Computed values

Calculations on CdCl2-type nickelous chloride (space group R-3m) with HSEsol yield an energy of formation of -1.25 eV per atom. In the lab, it shows a formation enthalpy of -304.93 kJ/mol (single crystal, 298.15 K, third-law equilibrium analysis).
With BEEF-vdW, with its ensemble's spread, we obtain for L10 platinum manganese an energy of formation of -0.56 eV per atom.
Calculations on KSb (space group P21/c) with HSE06, corrected for spin-orbit coupling yield an energy of formation of -0.50 eV per atom. Measurements on it find a formation enthalpy of -83 kJ/mol (298 K, thermochemical tables).
With DFT (LDA), we obtain for silver(I) iodate (AgIO3) (space group Pca21) an energy of formation of -0.50 eV per atom. As measured, it has a formation enthalpy of -171.1 kJ/mol (298 K).
Calculations on orthorhombic lanthanum indium oxide (space group Pnma) with RPBE yield an energy of formation of -2.32 eV per atom.
With DFT (PBE), we obtain for cotunnite-type tin dichloride (space group Pnma) an energy of formation of -1.04 eV per atom. Measurements on it find a formation enthalpy of -336 kJ/mol.
Calculations on C14 ScFe2 (space group P63/mmc) with vdW-DF2 yield an energy of formation of -0.30 eV per atom.
Calculations on perovskite potassium trifluorocuprate(II) (space group I4/mcm) with rVV10 yield an energy of formation of -2.27 eV per atom.
With vdW-DF3-opt2, we obtain for KV4O10 (space group Cmcm) an energy of formation of -2.52 eV per atom.
With HSEsol, we obtain for LiBaB9O15 (space group R-3c) an energy of formation of -2.70 eV per atom.
Calculations on Sc5Sn3 (space group P63/mcm) with DFT (r2SCAN) yield an energy of formation of -0.75 eV per atom.
Calculations on Ce3Pd3Bi4 (space group I-43d) with revPBE+D3 yield an energy of formation of -0.76 eV per atom.
Calculations on VAu2 (space group Cmcm) with vdW-DF-cx yield an energy of formation of -0.04 eV per atom.
Calculations on ThSi2-type barium digermanide with SCAN yield an energy of formation of -0.58 eV per atom.
Calculations on rock salt rubidium chloride (space group Fm-3m) with revPBE yield an energy of formation of -1.93 eV per atom. As measured, it has a formation enthalpy of -2.23 eV/atom (rock-salt, 298 K).
Calculations on alpha-bismuth sesquioxide (space group P21/c) with RPBE yield an energy of formation of -1.06 eV per atom. In the lab, it shows a formation enthalpy of -138 kcal/mol (298 K).
With vdW-DF3-opt2, we obtain for rock-salt EuS (space group Fm-3m) an energy of formation of -2.31 eV per atom. When it is measured, the formation enthalpy is -443.5 kJ/mol (rock-salt, 298 K).
Calculations on skutterudite iridium triantimonide with r²SCAN, corrected for spin-orbit coupling yield an energy of formation of -0.39 eV per atom. Measurements on it find a formation enthalpy of -182 kJ/mol (powder, high-temperature direct synthesis calorimetry).
With vdW-DF3-opt2, we obtain for cadmium selenochromite spinel an energy of formation of -0.52 eV per atom.
With B3LYP, we obtain for D8m pentamolybdenum trisilicide an energy of formation of -0.21 eV per atom. Measurements on Mo5Si3 (I4/mcm) find a formation enthalpy of -310.2 kJ/mol (298 K).
With PBE0, we obtain for ulexite (NaCaB5O6(OH)6·5H2O) an energy of formation of -1.70 eV per atom.
With SCAN, we obtain for Ba2BiInS5 (space group Cmc21) an energy of formation of -1.46 eV per atom.
With vdW-DF-cx, we obtain for ZnSc2S4 (space group Fd-3m) an energy of formation of -1.68 eV per atom.
With r²SCAN+rVV10, we obtain for GdRh2Si2 (space group I4/mmm) an energy of formation of -1.18 eV per atom.
Calculations on perovskite potassium trifluorocobaltate(II) with vdW-DF3-opt2 yield an energy of formation of -2.32 eV per atom.
Calculations on cubic dimagnesium stannide with OFR2 yield an energy of formation of -0.23 eV per atom. In the lab, it shows a formation enthalpy of -74 kJ/mol (fluorite structure, relative to gray tin).
Calculations on In2BP3O12 (space group P63/m) with DFT (r2SCAN) yield an energy of formation of -2.29 eV per atom.
With AM05, we obtain for rock salt calcium monoselenide an energy of formation of -2.01 eV per atom. Experiment gives it a formation enthalpy of -1.908 eV/atom (single crystal, 298 K).
Calculations on PbCl2-type thorium disulphide (space group Pnma) with r²SCAN+rVV10, corrected for spin-orbit coupling yield an energy of formation of -2.33 eV per atom. Experiment gives it a formation enthalpy of -626.3 kJ/mol (298 K).
With DFT (LDA), we obtain for inverse Heusler Fe2CoSi an energy of formation of -0.35 eV per atom.
With revTPSS, we obtain for rock-salt RbI (space group Fm-3m) an energy of formation of -1.58 eV per atom. In experiments on it, the formation enthalpy is -1.7 eV/atom (298 K).
Calculations on Ba4Ga4SnSe12 (space group P-421c) with MS2 yield an energy of formation of -1.26 eV per atom.